DFT results

PET-OMat-S (machine-learned potential) predicts that Cs2CaMg2Te4 [C2/m, no. 12] has a Voigt–Reuss–Hill shear modulus of 10.13 GPa, a Young's modulus E in the Hill approximation of 25.43 GPa, a ν_H of 0.255, a longitudinal sound velocity v_l (polycrystalline) of 2.750 km/s, an isotropic aggregate V_S of 1.578 km/s and a θ_D^el of 153.6 K.

MACE-MPA-0 (machine-learned potential) predicts that CoNiGeSi [Pm] has a Voigt–Reuss–Hill shear modulus of 75.66 GPa, a Young's modulus E in the Hill approximation of 196.7 GPa, a ν_H of 0.300, a longitudinal sound velocity v_l (polycrystalline) of 6.062 km/s, an isotropic aggregate V_S of 3.241 km/s and a θ_D^el of 463.4 K.

MACE-MPA-0 (machine-learned potential) gives SrCaSn4 [P2/m] a Voigt–Reuss–Hill shear modulus of 17.05 GPa, a Young's modulus E in the Hill approximation of 44.15 GPa, a ν_H of 0.294, a longitudinal sound velocity v_l (polycrystalline) of 3.308 km/s, an isotropic aggregate V_S of 1.786 km/s and a θ_D^el of 188.6 K.

PET-OMat-S (machine-learned potential) gives Cr6FePd5 [Immm, no. 71] a Voigt–Reuss–Hill shear modulus of 75.44 GPa, a Young's modulus E in the Hill approximation of 194.3 GPa, a ν_H of 0.287, a longitudinal sound velocity v_l (polycrystalline) of 5.341 km/s, an isotropic aggregate V_S of 2.917 km/s and a θ_D^el of 401.4 K.

SevenNet-0 (machine-learned potential) predicts that ZrGeO4 [Pmmm, no. 47] has a Voigt–Reuss–Hill shear modulus of 83.42 GPa, a Young's modulus E in the Hill approximation of 218.6 GPa, a ν_H of 0.310, a longitudinal sound velocity v_l (polycrystalline) of 7.499 km/s, an isotropic aggregate V_S of 3.935 km/s and a θ_D^el of 577.1 K.

SevenNet-0 (machine-learned potential) gives Ta2TiWN2 [P21/m] a Voigt–Reuss–Hill shear modulus of 78.20 GPa, a Young's modulus E in the Hill approximation of 212.8 GPa, a ν_H of 0.360, a longitudinal sound velocity v_l (polycrystalline) of 5.139 km/s, an isotropic aggregate V_S of 2.401 km/s and a θ_D^el of 345.1 K.

BEEF-vdW gives Be4FeSn [F-43m, no. 216] a Voigt–Reuss–Hill shear modulus of 90.62 GPa, a Young's modulus E in the Hill approximation of 224.8 GPa, a C11 of 292.0 GPa, a C12 of 70.61 GPa, a C44 of 79.26 GPa and a ν_H of 0.240.

EAM (force field) predicts that Ag2PdAu9 [C2/m, no. 12] has a Voigt–Reuss–Hill shear modulus of 32.20 GPa, a Young's modulus E in the Hill approximation of 90.56 GPa, a ν_H of 0.406, a longitudinal sound velocity v_l (polycrystalline) of 3.422 km/s, an isotropic aggregate V_S of 1.361 km/s and a θ_D^el of 179.7 K.

PET-OMat-S (machine-learned potential) predicts that Co4Ag3In3Sn2 [R3m] (remark: not the ground state) has a Voigt–Reuss–Hill shear modulus of 26.81 GPa, a Young's modulus E in the Hill approximation of 72.59 GPa, a C11 of 121.8 GPa, a C12 of 65.72 GPa, a C13 of 64.95 GPa and a C33 of 111.3 GPa.

MEAM (force field) predicts that Mn3Fe4Co [P2/m, no. 10] has a Voigt–Reuss–Hill shear modulus of 68.52 GPa, a Young's modulus E in the Hill approximation of 180.9 GPa, a ν_H of 0.320, a longitudinal sound velocity v_l (polycrystalline) of 5.741 km/s, an isotropic aggregate V_S of 2.954 km/s and a θ_D^el of 432.4 K.

r²SCAN predicts that Sn3HfO8 [C222, no. 21] has a Voigt–Reuss–Hill shear modulus of 52.23 GPa, a Young's modulus E in the Hill approximation of 142.4 GPa, a ν_H of 0.363, a longitudinal sound velocity v_l (polycrystalline) of 6.037 km/s and an isotropic aggregate V_S of 2.798 km/s.

PET-OMat-S (machine-learned potential) predicts that USb [P6_3/mmc, no. 194] (initially NiAs-type) has a Voigt–Reuss–Hill shear modulus of 25.78 GPa, a Young's modulus E in the Hill approximation of 67.78 GPa, an energy difference ΔE vs. the rock salt (B1) structure of 93.45 meV per atom, a ν_H of 0.315, a longitudinal sound velocity v_l (polycrystalline) of 3.078 km/s and an isotropic aggregate V_S of 1.600 km/s.

MACE-MPA-0 (machine-learned potential) predicts that CuZn5 [Cmmm] has a Voigt–Reuss–Hill shear modulus of 23.40 GPa, a Young's modulus E in the Hill approximation of 63.59 GPa, a ν_H of 0.359, a longitudinal sound velocity v_l (polycrystalline) of 3.720 km/s, an isotropic aggregate V_S of 1.745 km/s and a θ_D^el of 242.3 K.

PET-OMat-S (machine-learned potential) gives Cu [Fm-3m] a Voigt–Reuss–Hill shear modulus of 48.92 GPa, a Young's modulus E in the Hill approximation of 131.9 GPa, a C11 of 177.9 GPa, a C12 of 128.9 GPa, a C44 of 77.51 GPa and a ν_H of 0.349. In the lab, Cu (Fm-3m) shows a shear modulus of 48 GPa (polycrystal, 293 K), a Young's modulus of 117 GPa (hard temper), a C11 of 168 GPa (fcc, single crystal, 298 K), a C12 of 122.5 GPa (fcc), a C44 of 75.4 GPa (at room temperature, by averaging published measurements, on single crystals) and a Poisson's ratio of 0.34 (isotropic).

rVV10 gives C4H24Cl2N8NiO8Se4 [P-1, no. 2] a Voigt–Reuss–Hill shear modulus of 9.52 GPa, a Young's modulus E in the Hill approximation of 24.56 GPa, a largest local spin magnetic moment μ_spin of 1.489 μB and a ν_H of 0.290.

SevenNet-l3i5+D3(BJ) (machine-learned potential) predicts that KAlZr2O6 [Pmmm, no. 47] has a Voigt–Reuss–Hill shear modulus of 36.42 GPa, a Young's modulus E in the Hill approximation of 101.1 GPa, a ν_H of 0.387, a longitudinal sound velocity v_l (polycrystalline) of 7.128 km/s, an isotropic aggregate V_S of 3.056 km/s and a θ_D^el of 420.0 K.

PET-MAD-S 1.6 (machine-learned potential) gives Ag2SiTe3 [Imm2, no. 44] a Voigt–Reuss–Hill shear modulus of 13.94 GPa, a Young's modulus E in the Hill approximation of 37.92 GPa, a ν_H of 0.360, a longitudinal sound velocity v_l (polycrystalline) of 3.353 km/s, an isotropic aggregate V_S of 1.568 km/s and a θ_D^el of 168.1 K.

PET-MAD-S 1.6 (machine-learned potential) gives Mg3Cd2ZnS6 [P-4m2, no. 115] a Voigt–Reuss–Hill shear modulus of 20.73 GPa, a Young's modulus E in the Hill approximation of 55.92 GPa, a C11 of 96.29 GPa, a C12 of 33.54 GPa, a C13 of 53.88 GPa and a C33 of 78.43 GPa.

r2SCAN+rVV10 gives PbCdSe2 [Pmmn, no. 59] a Voigt–Reuss–Hill shear modulus of 13.22 GPa, a Young's modulus E in the Hill approximation of 34.14 GPa and a ν_H of 0.291.

PET-OMat-S (machine-learned potential) gives LaY2Co2B2N3 [I4/mmm, no. 139] a Voigt–Reuss–Hill shear modulus of 88.45 GPa, a Young's modulus E in the Hill approximation of 225.1 GPa, a C11 of 270.3 GPa, a C12 of 116.2 GPa, a C13 of 109.1 GPa and a C33 of 273.9 GPa.

PET-OMAD-S (machine-learned potential) gives Ti3Pt4Bi4 [I-42m, no. 121] a Voigt–Reuss–Hill shear modulus of 35.01 GPa, a Young's modulus E in the Hill approximation of 94.97 GPa, a C11 of 149.9 GPa, a C12 of 93.48 GPa, a C13 of 92.85 GPa and a C33 of 136.3 GPa.

PET-MAD-S 1.6 (machine-learned potential) gives La8Pd2Ag [C2/m, no. 12] a Voigt–Reuss–Hill shear modulus of 10.35 GPa, a Young's modulus E in the Hill approximation of 27.86 GPa, a ν_H of 0.346, a longitudinal sound velocity v_l (polycrystalline) of 2.490 km/s, an isotropic aggregate V_S of 1.209 km/s and a θ_D^el of 129.4 K.

PET-MAD-S 1.6+D3(BJ) (machine-learned potential) gives Na2MgSiS4 [I-42m] a Voigt–Reuss–Hill shear modulus of 17.48 GPa, a Young's modulus E in the Hill approximation of 45.46 GPa, a C11 of 56.58 GPa, a C12 of 25.27 GPa, a C13 of 16.99 GPa and a C33 of 123.2 GPa.

PET-MAD-S 1.6 (machine-learned potential) predicts that YScZnIn [P-43m, no. 215] has a Voigt–Reuss–Hill shear modulus of 29.34 GPa, a Young's modulus E in the Hill approximation of 76.53 GPa, a highest zone-center phonon frequency of the computed cell of 216.6 cm⁻¹, a ΔE relative to the F-43m configuration of -12.68 meV per atom, a ν_H of 0.304 and a longitudinal sound velocity v_l (polycrystalline) of 4.242 km/s.

PET-OMat-S (machine-learned potential) gives MgMn3SSe3 [P3m1] a Voigt–Reuss–Hill shear modulus of 15.33 GPa, a Young's modulus E in the Hill approximation of 41.77 GPa, a C11 of 72.60 GPa, a C12 of 42.42 GPa, a C13 of 36.86 GPa and a C33 of 77.81 GPa.

PET-OMat-S (machine-learned potential) gives Pb4AsSbBr2 [P2/m, no. 10] a Voigt–Reuss–Hill shear modulus of 14.99 GPa, a Young's modulus E in the Hill approximation of 39.06 GPa, a ν_H of 0.303, a longitudinal sound velocity v_l (polycrystalline) of 2.675 km/s, an isotropic aggregate V_S of 1.422 km/s and a θ_D^el of 147.2 K.

PET-MAD-S 1.6 (machine-learned potential) gives GaAl3BSb5 [R3m, no. 160] a Voigt–Reuss–Hill shear modulus of 32.54 GPa, a Young's modulus E in the Hill approximation of 81.61 GPa, a C11 of 98.54 GPa, a C12 of 32.48 GPa, a C13 of 28.27 GPa and a C33 of 123.9 GPa.

MACE-MPA-0 (machine-learned potential) gives Co3Pd [Imm2, no. 44] a Voigt–Reuss–Hill shear modulus of 85.81 GPa, a Young's modulus E in the Hill approximation of 223.3 GPa, a ν_H of 0.301, a longitudinal sound velocity v_l (polycrystalline) of 5.587 km/s, an isotropic aggregate V_S of 2.981 km/s and a θ_D^el of 431.0 K.

PET-OMat-S (machine-learned potential) predicts that MnLi2SiTe4 [I-42m, no. 121] has a Voigt–Reuss–Hill shear modulus of 12.36 GPa, a Young's modulus E in the Hill approximation of 32.36 GPa, a C11 of 42.45 GPa, a C12 of 26.62 GPa, a C13 of 20.70 GPa and a C33 of 35.62 GPa.

PET-MAD-S 1.6 (machine-learned potential) predicts that GeNbF6 [Fm-3m] has a Voigt–Reuss–Hill shear modulus of 9.25 GPa, a Young's modulus E in the Hill approximation of 26.45 GPa, a C11 of 121.7 GPa, a C12 of 32.84 GPa, a C44 of 0.32 GPa and a ν_H of 0.429.

PET-OMat-S (machine-learned potential) gives CsKZn2P2 [P-3m1, no. 164] a Voigt–Reuss–Hill shear modulus of 22.95 GPa, a Young's modulus E in the Hill approximation of 56.56 GPa, a C11 of 100.3 GPa, a C12 of 28.07 GPa, a C13 of 9.60 GPa and a C33 of 48.14 GPa.

SevenNet-0 (machine-learned potential) predicts that Rh6AgCu [C2/m, no. 12] has a Voigt–Reuss–Hill shear modulus of 48.63 GPa, a Young's modulus E in the Hill approximation of 135.3 GPa, a ν_H of 0.392, a longitudinal sound velocity v_l (polycrystalline) of 4.895 km/s, an isotropic aggregate V_S of 2.065 km/s and a θ_D^el of 286.0 K.